Compound  Symmetry  System  Functional  Remark  Result  measured
Ge7Se6Te  C2/m  -  MACE-MPA-0 (machine-learned potential)  -  isotropic shear modulus μ (Hill approximation) 32.40 GPa; Hill Young's modulus E_H 82.53 GPa; Poisson's ratio from the Hill-averaged bulk and shear moduli 0.274; longitudinal acoustic velocity (polycrystalline average) 4.286 km s⁻¹; v_t (polycrystal) 2.393 km s⁻¹; Debye temperature (elastic) 277.8 K  -
Ba2TaSnO6  P4/mmm  -  DFT-r2SCAN  -  enthalpy of formation -2.8 eV atom⁻¹  -
defect chalcopyrite ZnGa2S4  I-4  -2% biaxial strain in the (001) plane  DFT-PBEsol  -  calculated lowest direct bandgap 2.237 eV  -
Zn3SiO5  R3m  -  DFT-PBE  -  m_e* 0.29 m_e  -
Ta3SbO10  Pm  -1.6% uniaxial strain along [100]  DFT-PBEsol  doubtful  hole effective mass (harmonic mean over directions) 4.056 m_e  -
face-centered cubic Cu  -  -  PET-OMat-S (machine-learned potential)  -  volume per atom 12 A^3/atom  volume 11.58 Å³/atom (diffraction)
SnGeSi2O8  Cmmm  -  SCAN  -  calculated VBM–CBM gap 2.8 eV  -
InGaSb2  P3m1  -  DFT-PBEsol  without LO-TO splitting  ω_max(Γ) 205 cm-1  -
Cs2LiLuCl6  Fm-3m  -  DFT-PBEsol  without LO-TO splitting  ω_max(Γ) 286 cm-1  -
GaAlP2  P-4m2  -  PET-OMAD-S (machine-learned potential)  -  volume per atom 20 A^3/atom  -
Li2ZnSnSe4  I-4  +1% biaxial strain in the (001) plane  DFT-PBEsol  -  m_e* 0.24 m_e  -
H2SeO4  P2_12_12_1  +1% uniaxial strain along [010], other dimensions held  r2SCAN+D3(BJ)  -  energy difference ΔE with respect to the unstrained lattice -0.083 meV per atom; uniaxial stress (tension positive) 0.472 GPa  -